Within PET-OMAD-S (machine-learned potential), tetragonal Ge3Sn2SeTe4 (I4mm) is found to have a formation energy of -0.2 eV per atom.

Within r2SCAN, monoclinic In4PN2Sb (Pm) is found to have a unit cell dimension a of 5.534 Å, a b-axis length of 3.855 Å, a unit-cell edge length c of 8.128 Å, a volumetric mass density of 6.129 g/cc, a mean NN distance of 2.302 Å and a β (conventional cell) of 90.39 degrees.

Within HSE06, AgInS2 (P-4m2) is found to have a formation energy of -0.5 eV per atom.

Within WC, tetragonal SrLa2 (I4/mmm) (remark: doubtful: it includes the strain energy of another functional's geometry) is found to have a formation energy of 0.1 eV per atom.

rhombohedral RhCuAl4 (R-3m) was studied in HSE06 (remark: doubtful: it includes the strain energy of another functional's geometry), where its formation energy equals -0.5 eV per atom.

orthorhombic Sc4P3S (Cmmm) was studied in MACE-MPA-0 (machine-learned potential), where its Voigt–Reuss–Hill shear modulus equals 71.95 GPa, its polycrystalline Young's modulus (Hill) equals 171.9 GPa, its isotropic Poisson ratio (VRH) equals 0.195, its longitudinal wave velocity of the polycrystalline aggregate equals 7.443 km s⁻¹, its transverse wave speed c_T in a polycrystalline solid equals 4.583 km s⁻¹ and its Debye temperature Θ_D from the average sound velocity equals 569.5 K.

fluorite-type nickel disilicide (biaxially strained by +1% in the (001) plane) was studied in MACE-MPA-0 (machine-learned potential), where its mean atomic volume equals 14 A^3/atom. In the lab, unstrained NiSi2 (Fm-3m) shows a volume of 13.17 Å³/atom (diffraction).

rhombohedral Y6NbO12 (R-3) was studied in PBEsol (remark: without LO-TO splitting), where its highest-frequency Γ mode without LO–TO splitting equals 724 cm-1.

Within WC, hexagonal rhodium monoboride (P-6m2) is found to have a density of states N(E) averaged over approximately E_F ± 0.2 eV of 0.329 states/eV per atom and a mean Fermi speed of 3.234 10⁵ m/s.

PbSi4C3Ge2 (Cm) was studied in PBEsol, where its lowest zone-centre optic mode frequency (negative when imaginary) equals 72.73 cm-1.

tetragonal PdNiGe (P4/nmm) was studied in HSE06 (remark: doubtful: it includes the strain energy of another functional's geometry), where its formation energy equals -0.6 eV per atom.

Within r2SCAN, monoclinic BaSrAu4Ag2Zn4 (C2/m) is found to have a shortest Au nearest-neighbour distance of 2.596 Å and a longest Au–neighbour distance in the first coordination sphere of 3.378 Å.